{"formula": "tetragonal Ag2 Ca4 Ir1 N2 Rh1", "sg": "I4/mmm, tetragonal", "xc": "DFT (r2SCAN)", "formation energy per atom [eV per atom]": -0.63}
{"formula": "trigonal O1 S2 Sr3", "sg": "P3̄m1, trigonal", "xc": "DFT (LDA)", "elastic constant C13 [GPa]": 45.58, "elastic constant C33 [GPa]": 113.4, "elastic constant C44 [GPa]": 52.64, "Poisson's ratio (Voigt–Reuss–Hill average)": 0.263, "longitudinal sound velocity vl (polycrystalline) [km s⁻¹]": 5.284, "transverse sound velocity vt of the polycrystalline aggregate [km s⁻¹]": 2.999}
{"formula": "Mo2Ru3Ni", "sg": "P3m1", "case": "+0.75% shear strain between [11-20] and [1-100]", "xc": "PET-OMat-S (machine-learned potential)", "remark": "without LO-TO splitting", "highest Γ-point phonon frequency [1/cm]": 245}
{"formula": "RbScZnBr6", "sg": "P312", "xc": "SevenNet-l3i5+D3(BJ) (machine-learned potential)", "formation energy per atom [eV per atom]": -1.66}
{"formula": "Ca3W2O9", "sg": "R-3m", "xc": "PET-MAD-S 1.6+D3(BJ) (machine-learned potential)", "remark": "without LO-TO splitting", "highest Γ-point phonon frequency [1/cm]": 943}
{"formula": "L12 Ni₃Mn", "sg": "Pm3̄m, cubic", "case": "fixed Ni₃Pd cell", "xc": "DFT (LDA)", "lowest optical phonon frequency at Γ (imaginary shown as negative) [1/cm]": 198.1}
{"formula": "monoclinic Al3 O6 P2 Sc3", "sg": "C2/m, monoclinic", "xc": "r²SCAN+D3(BJ)-ATM", "volume per atom [Å3/atom]": 12.6}
{"formula": "Y2TaNbO8", "sg": "C2", "xc": "DFT (LDA)", "formation energy per atom [eV per atom]": -3.64}
{"formula": "hexagonal Al2 Cu1 Ru1", "sg": "P6₃mc, hexagonal", "xc": "DFT (LDA)", "remark": "doubtful", "DOS within ~0.2 eV of EF [states/eV per atom]": 0.437}
{"formula": "tetragonal B1 Ca1 N3 Sr2", "sg": "P4/mmm, tetragonal", "xc": "MACE-MPA-0 (machine-learned potential)", "shear modulus (VRH average) [GPa]": 28.56, "VRH-averaged elastic modulus E [GPa]": 76.03, "elastic constant C11 [GPa]": 138.9, "elastic constant C12 [GPa]": 38.52, "elastic constant C13 [GPa]": 53.37, "elastic constant C33 [GPa]": 107.9}
{"formula": "SrLiZn", "sg": "P4/nmm", "case": "on the lattice of SrMgZn", "xc": "r²SCAN+D4", "calculated band-gap energy [eV]": 0.00}
{"formula": "rhombohedral Al4 As8 Ga3 In1", "sg": "R3m, rhombohedral", "xc": "DFT (r2SCAN)", "remark": "without LO-TO splitting", "highest Γ-point phonon frequency [1/cm]": 387}
{"formula": "monoclinic Ba1 Cd2 O5 Sr2", "sg": "C2/m, monoclinic", "xc": "DFT-PBEsol", "formation energy per atom [eV per atom]": -2.04}
{"formula": "rhombohedral Ag1 Al3 Ti2", "sg": "R3̄m, rhombohedral", "xc": "TM", "total magnetic moment per atom [Bohr magnetons per atom]": 0.17}
{"formula": "cubic ordered Mg₀.₇₅Zn₀.₂₅O", "sg": "P4̄3m, cubic", "xc": "MS2", "remark": "doubtful: it includes the strain energy of another functional's geometry", "formation energy per atom [eV per atom]": -2.32}
{"formula": "rhombohedral Ni3Se2", "sg": "R32", "measured": "volume = 15.22 Å³/atom (diffraction)", "xc": "MACE-MPA-0 (machine-learned potential)", "volume per atom [Å3/atom]": 15.2}
{"formula": "orthorhombic ordered InTe₀.₅S₀.₅", "sg": "Pmn2₁, orthorhombic", "xc": "PET-MAD-S 1.6 (machine-learned potential)", "remark": "doubtful: it relaxed to a cell whose proportions differ from the given one's by over 8%", "volume per atom [Å3/atom]": 29.4}
{"formula": "orthorhombic Mo1 Pd1", "sg": "Pmma, orthorhombic", "xc": "OFR2", "DOS within ~0.2 eV of EF [states/eV per atom]": 0.794, "average Fermi velocity [10⁵ m/s]": 3.701}
{"formula": "hexagonal Mg1 Se1 Sn1 Te1", "sg": "P6₃mc, hexagonal", "xc": "r²SCAN+rVV10", "remark": "doubtful", "CBM effective mass [m_0]": 0.43}
{"formula": "tetragonal Ca2 N1 Sb1 Sr1", "sg": "P4/mmm, tetragonal", "xc": "GLLB-SC", "mh* (harmonic average over directions) [m_0]": 0.264}
{"formula": "Pb5Si3", "sg": "Cm", "xc": "PET-OMAD-S (machine-learned potential)", "bulk elastic modulus [GPa]": 38}
{"formula": "hexagonal C1 In1 Ta2", "sg": "P6₃/mmc, hexagonal", "xc": "DFT-PBEsol", "volume per atom [Å3/atom]": 15.3}
{"formula": "PbHg3Se2Te2", "sg": "Cm", "xc": "TASK", "remark": "doubtful", "mh* (harmonic average over directions) [m_0]": 0.284}
{"formula": "epsilon-Fe₃N", "xc": "MACE-MPA-0 (machine-learned potential)", "remark": "without LO-TO splitting", "highest Γ-point phonon frequency [1/cm]": 488}
{"formula": "rhombohedral Na1 S1 Sc1 Se1", "sg": "R3m, rhombohedral", "case": "fixed ScAgSSe cell", "xc": "DFT (r2SCAN)", "calculated band-gap energy [eV]": 2.09}
{"formula": "tetragonal Ca1 Nb1 P1", "sg": "P4/nmm, tetragonal", "xc": "PET-MAD-S 1.6 (machine-learned potential)", "formation energy per atom [eV per atom]": -0.95}
{"formula": "monoclinic Co3 Fe1 Ni2", "sg": "P2/m, monoclinic", "xc": "DFT (r2SCAN)", "lowest optical phonon frequency at Γ (imaginary shown as negative) [1/cm]": 75.16}
{"formula": "MnFeNiGa", "sg": "Imm2", "measured": "MnFeNiGa (F-43m): saturation moment per atom = 0.8625 μB (5 K, SQUID magnetometry)", "xc": "hybrid DFT (HSE06)", "total magnetic moment per atom [Bohr magnetons per atom]": 1.71}
{"formula": "tetragonal Al3 Nb1 Ni2", "sg": "P4/mmm, tetragonal", "xc": "PET-OMat-S (machine-learned potential)", "formation energy per atom [eV per atom]": -0.56}
{"formula": "monoclinic Al1 Ga1 In1 N4 Y1", "sg": "Pm, monoclinic", "xc": "DFT (r2SCAN)", "CBM effective mass [m_0]": 0.22}
{"formula": "trigonal Ba1 Cd2 O3", "sg": "P3̄m1, trigonal", "xc": "HLE16", "CBM effective mass [m_0]": 0.34}
{"formula": "orthorhombic Hg2 S2 Te3 Zn3", "sg": "Imm2, orthorhombic", "xc": "BEEF-vdW", "formation energy per atom [eV per atom]": -0.35}